{"formula": "GaTe", "case": "two-dimensional crystal, +0.75% biaxial strain in its plane", "xc": "DFT (r2SCAN)", "lowest optical phonon frequency at Γ (imaginary shown as negative) [cm^-1]": 43.57}
{"formula": "PtSi", "sg": "Fm-3m, cubic", "xc": "DFT (PBE)", "B0 [GPa]": 165}
{"formula": "ThCr2Si2-type BaPd2As2", "sg": "I4/mmm, tetragonal", "case": "+2.4% biaxial strain in the (001) plane", "xc": "DFT (PBE)", "density of states N(E) averaged over approximately EF ± 0.2 eV [states/eV per atom]": 0.433}
{"formula": "AuBr", "case": "two-dimensional crystal, +1% biaxial strain in its plane", "xc": "DFT (PBE)", "mean nearest-neighbor separation [Å]": 2.483, "vertical height h between the lowest and highest atoms [Å]": 3.948, "minimum distance from Br to its nearest neighbors [Å]": 2.483, "longest Br bond length in the first coordination shell [Å]": 2.483}
{"formula": "AgCuBr2", "sg": "R3m, rhombohedral", "case": "+2.25% uniaxial strain along [0001]", "xc": "GFN1-xTB (tight binding)", "ΔE vs. the undeformed cell [meV per atom]": 1.539, "uniaxial stress (tension positive) [GPa]": 0.816}
{"formula": "TaMoS2Se2", "sg": "P-6m2, hexagonal", "case": "+3% biaxial strain in the (0001) plane, other dimensions held", "xc": "DFT-LDA", "remark": "doubtful: the average over energy may be far from the value at the Fermi level itself, and can even change the other way", "density of states N(E) averaged over approximately EF ± 0.2 eV [states/eV per atom]": 0.440}
{"formula": "NiSi2", "sg": "Fm-3m", "case": "-0.75% uniaxial strain along [110]", "xc": "GFN1-xTB (tight binding)", "ΔE vs. the undeformed cell [meV per atom]": -1.048, "uniaxial stress (tension positive) [GPa]": 1.070}
{"formula": "Li3Ag", "sg": "Fm-3m", "xc": "DFT (PBE)", "formation energy from the elements [eV/atom]": -0.2}
{"formula": "ZrSnO4", "sg": "P-4m2, tetragonal", "xc": "PET-OMAD-S (machine-learned potential)", "remark": "doubtful: the cell is unstable against strain in DFT", "elastic constant C11 [GPa]": 293.5, "elastic constant C12 [GPa]": 233.7, "elastic constant C13 [GPa]": 72.95, "elastic constant C33 [GPa]": 237.5, "elastic constant C44 [GPa]": -880.8}
{"formula": "GaSe", "case": "two-dimensional crystal, -0.5% uniaxial strain along a shortest lattice vector", "xc": "HSE06@PBE", "conduction band minimum below the vacuum level [eV]": 3.7}
{"formula": "ordered In0.5Ga1.5O3", "sg": "Cm, monoclinic", "case": "at 4.5 GPa", "xc": "HSE06@PBE", "calculated band gap [eV]": 3.5, "measured": "In0.5Ga1.5O3 (alloy, monoclinic beta-Ga2O3 type (dominant), C2/m): band gap = 4.55 eV (film)"}
{"formula": "ordered Cd0.75Zn0.25Se", "sg": "Cm, monoclinic", "case": "+2% biaxial strain in the (010) plane, other dimensions held", "xc": "HSE06@PBE", "calculated lowest direct band-gap energy E_dir [eV]": 1.385}
{"formula": "ordered W0.25Mo0.75Te2", "sg": "Pmm2, orthorhombic", "case": "+1.6% biaxial strain in the (010) plane, other dimensions held", "xc": "rev-vdW-DF2", "remark": "doubtful", "effective mass of electrons [mₑ]": 0.55}
{"formula": "8H-SiC", "case": "+0.8% uniaxial strain along [1-100]", "xc": "GFN1-xTB (tight binding)", "remark": "doubtful", "effective mass of electrons [mₑ]": 0.53, "measured": "unstrained SiC (phase not stated): electron mass = 0.6 m_e (mean value)"}
{"formula": "Al4NSb3", "sg": "Cmmm, orthorhombic", "xc": "DFT-LDA", "remark": "doubtful: it relaxed to a cell whose proportions differ from the given one's by over 8%", "density of states N(E) averaged over approximately EF ± 0.2 eV [states/eV per atom]": 0.412}
{"formula": "Au4Cu2Pd3In3", "sg": "P3m1, trigonal", "xc": "DFT (PBE)", "density of states N(E) averaged over approximately EF ± 0.4 eV [states/eV per atom]": 0.467}
{"formula": "Bi6Te5Se", "sg": "P3m1", "xc": "PBE+D3(BJ)", "cell parameter a [Å]": 4.388, "lattice constant c [Å]": 23.65, "mass per unit volume [g/cm3]": 8.300, "mean nearest-neighbor separation [Å]": 3.082, "minimum distance from Bi to its nearest neighbors [Å]": 3.051, "longest Bi bond length in the first coordination shell [Å]": 3.247}
{"formula": "ScGaAl2N4", "sg": "Cm, monoclinic", "case": "-1.5% uniaxial strain along [010]", "xc": "DFT (r2SCAN)", "harmonic average of the effective mass of holes over crystal directions [mₑ]": 1.265, "ΔE vs. the undeformed cell [meV per atom]": 2.275, "uniaxial stress (tension positive) [GPa]": -4.174}
{"formula": "Bi2Se3", "case": "sheet", "xc": "DFT (PBEsol)", "conduction band minimum below the vacuum level [eV]": 5.1}
{"formula": "LiLaF4", "sg": "P-6m2", "xc": "PBE+D3(BJ)", "volume per atom [Å^3/atom]": 12}
{"formula": "ordered GaP0.6As0.4", "sg": "R3m, rhombohedral", "xc": "DFT (PBEsol)", "harmonic average of the effective mass of holes over crystal directions [mₑ]": 0.155}
{"formula": "Lu3Mn3Ga2Si", "sg": "P-6", "xc": "DFT (PBEsol)", "net magnetization [μ_B/atom]": 0.8}
{"formula": "AlBNSb", "sg": "Pmm2", "xc": "PET-OMat-S (machine-learned potential)", "volume per atom [Å^3/atom]": 15}
{"formula": "Rb2Na2PCl", "sg": "R-3m, rhombohedral", "xc": "PET-OMat-S (machine-learned potential)", "formation energy from the elements [eV/atom]": -0.7}